- sodium manganese dioxide (P-1, #2): r²SCANh max. atomic spin moment ms 3.286 μB; vs measured: ordered moment = 2.92 μB (for Mn, neutron powder diffraction)
- scandium iron germanide ScFe6Ge6 (P6/mmm, #191), FM state: PBE lattice parameter a 5.064 Å, cell length c 8.103 Å, mass density 7.528 g/cm^3, nearest-neighbor distance averaged over all atoms 2.524 Å; vs measured: ScFe6Ge6 (HfFe6Ge6 type, P6/mmm): a = 5.069, c = 8.077 Å
- cadmium indium aluminum oxide CdInAlO4 (R3m, #160): LAK (remark: doubtful) mh* (harmonic average over directions) 3.138 m₀
- ScTi6Ta intermetallic (P-6m2, #187): PBEsol near-Fermi-level density of states (DOS, window half-width ≈ 0.2 eV) 1.093 states/eV per atom
- aluminum nitride (Fm-3m, #225), strained +1.2% in shear between [001] and [110]: PBEsol nearest-neighbor distance averaged over all atoms 2.022 Å, shortest bond length from N to its first coordination sphere 2.022 Å, d_max from N to its first coordination shell 2.022 Å
- magnesium nickel oxide Mg3NiO4 (Pm-3m, #221): LAK magnetic moment 0.0 μ_B/atom
- sodium antimonide (Pmm2, #25), pressurized to 2 GPa: r2SCAN volume per atom 26 Å3/atom; vs measured: Na3Sb (P63/mmc) at ambient pressure: volume = 29.48 Å³/atom (diffraction)
- Fe3Ni2 intermetallic (P4/mmm, #123): PBE magnetic moment 1.8 μ_B/atom; vs measured: Fe0.6Ni0.4 (alloy, Fm-3m): saturation moment per atom = 1.8 μB (experimental value quoted from Swartzendruber et al.)
- Na6 O1 S5 (P3, #143), +1% [1-100] uniaxial strain: MACE-MPA-0 (machine-learned potential) strain-induced change in total energy 0.248 meV/atom, σ (uniaxial, tension positive) 0.352 GPa
- yttrium scandium aluminum nitride YScAlN3 (P3m1, #156), +1.6% [1-100] uniaxial strain: PBE lattice parameter a 3.243 Å, cell length c 7.760 Å, mass density 4.822 g/cm^3, nearest-neighbor distance averaged over all atoms 2.219 Å, shortest bond length from Y to its first coordination sphere 2.359 Å, d_max from Y to its first coordination shell 2.381 Å
- zinc manganese sulfide ZnMnS2 (R3m, #160): SevenNet-0 (machine-learned potential) (remark: not the ground state) volume per atom 21 Å3/atom
- wurtzite CuCl (P63mc), +3% biaxial strain in the (0001) plane, other dimensions held: PET-OMat-S (machine-learned potential) lowest zone-center optical phonon frequency (negative if imaginary) 34.97 cm-1
- lanthanum yttrium oxide (P3m1, #156), -0.5% (10-10) biaxial strain: SevenNet-l3i5+D3(BJ) (machine-learned potential) volume per atom 15 Å3/atom
- BaCaSn2O6 (P4/mmm): BLYP volume per atom 15 Å3/atom
- tantalum vanadium nitride TaVN2 (P-6m2, #187): PBE lowest zone-center optical phonon frequency (negative if imaginary) 219.5 cm-1
- F4 Mn1 O4 V3 (Ama2, #40): PBE+U E_form -2.8 eV atom⁻¹
- magnesium zinc sulfide MgZn3S4 (P3m1, #156): PBE theoretical band gap 2.1 eV; vs measured: Zn0.75Mg0.25S (alloy, P63mc): band gap = 3.95 eV (film, 300 K, optical transmission)
- cobalt nickel boride CoNiB (Fmmm, #69), -3.6% (100) biaxial strain: SevenNet-0 (machine-learned potential) strain-induced change in total energy 26.93 meV/atom, direction-averaged in-plane stress σip (positive for tension) -14.49 GPa
- GaAl2PAs2 (I-4m2): PBE mh* (harmonic average over directions) 0.211 m₀
- N1 O1 Ta1 (C2/m, #12), -0.8% [100] uniaxial strain: PBEsol theoretical direct gap Eg,dir 2.434 eV; vs measured: unstrained N1 O1 Ta1 (C2/m): smallest direct gap = 2.59 eV (powder, optical)
- C3 Pb1 Si3 Sn1 (Cm, #8): PET-OMat-S (machine-learned potential) (remark: without LO-TO splitting) highest optical phonon frequency at Γ 863 cm-1
- lanthanum scandium tantalum oxide LaScTa2O8 (Cm, #8): SevenNet-0 (machine-learned potential) compression modulus 88 GPa
- Mo4 S1 Se7 (Pm, #6), +1.2% [100] uniaxial strain: GFN1-xTB (tight binding) (remark: doubtful: it relaxed to a cell whose proportions differ from the given one's by over 8%) volume per atom 20 Å3/atom
- Br1 Cl1 K2 (R-3m, #166), -0.5% (0001) biaxial strain: r2SCAN volume per atom 33 Å3/atom